DFT-HSE06 run on NbMn2Te6 in C2/m finished: magnetization M = 0.7 μB per atom
DFT-r2SCAN run on NiTi2S4 in C2/m finished: bulk modulus K = 98 GPa
rMS-RPBEl run on In2Sc3Ga2As7 in I4mm finished: calculated energy gap = 0.0 eV
vdW-DF run on In5N4Sb in R3m finished: average DOS within approximately ±0.2 eV of the Fermi level = 0.127 states/eV per atom
DFT-r2SCAN run on NaMgBiI6 in P312 finished: calculated minimum direct band gap = 3.032 eV
DFT-r2SCAN run on ScSi2 in I4_1/amd finished: average DOS within approximately ±0.2 eV of the Fermi level = 0.372 states/eV per atom
DFT-PBEsol run on Y3Ni2Hg3 in P-62m finished: atomic volume = 21 Å^3/atom
BEEF-vdW run on Fe7Al2 in P-3m1 finished: magnetization M = 1.6 μB per atom
DFT-HSE06 run on Nb3P4 in Immm finished: average DOS within approximately ±0.2 eV of the Fermi level = 0.301 states/eV per atom
PBEsol+D3(BJ) run on LaInOSe2 in Aem2 finished: calculated energy gap = 0.5 eV
DFT-r2SCAN run on ReCr5 in Cmmm finished: atomic volume = 12 Å^3/atom
PBEsol+DMFT run on Mn4NiAl5 in P4/mmm finished: largest long-lived d-shell local moment in the paramagnetic state = 2.265 Bohr magnetons, maximum instantaneous local moment of a d shell = 2.764 Bohr magnetons
vdW-DF-cx run on ZrWS4 in P2/m finished: enthalpy of formation = -1.3 eV atom⁻¹
DFT-PBEsol run on Bi2SbS2 in C2/m, biaxially strained by +3% in the (001) plane finished: atomic volume = 28 Å^3/atom
MACE-MPA-0 (machine-learned potential) run on Ga4NP3 in P3m1 finished: atomic volume = 19 Å^3/atom
vdW-DF3-opt2 run on Ta2W2Ir in I4/mmm finished: atomic volume = 16 Å^3/atom
EAM (force field) run on TiAuAl in P6_3/mmc, biaxially strained by -1.5% in the (10-10) plane finished: E(ε) − E(0) = 3.682 meV per atom, average in-plane normal stress (+ tensile, − compressive) = -2.242 GPa
r2SCAN+D4 run on C28H18N2O2 in P2_1/c finished: atomic volume = 9 Å^3/atom [lab value: volume = 9.75 Å³/atom (296 K, diffraction)]
vdW-DF-cx run on KRuF6 in R-3 finished: magnetization M = 0.4 μB per atom
DFT-r2SCAN run on L12 FePt3 in Pm-3m, at 5 gigapascals (remark: not the ground state) finished: calculated energy gap = 0.0 eV
optPBE-vdW run on NbV3Se6Te2 in P3m1 finished: magnetization M = 0.2 μB per atom
N12 run on Li7Ni3 in C2/m finished: calculated energy gap = 0.0 eV
PET-OMat-S (machine-learned potential) run on Ge5MoRh4 in P4/mmm finished: frequency of the lowest Γ-point optical mode (negative values denote imaginary frequencies) = 24.27 cm-1
DFT-HSE06 run on Sr3Ca3As4Sb2 in P-62m finished: calculated energy gap = 0.4 eV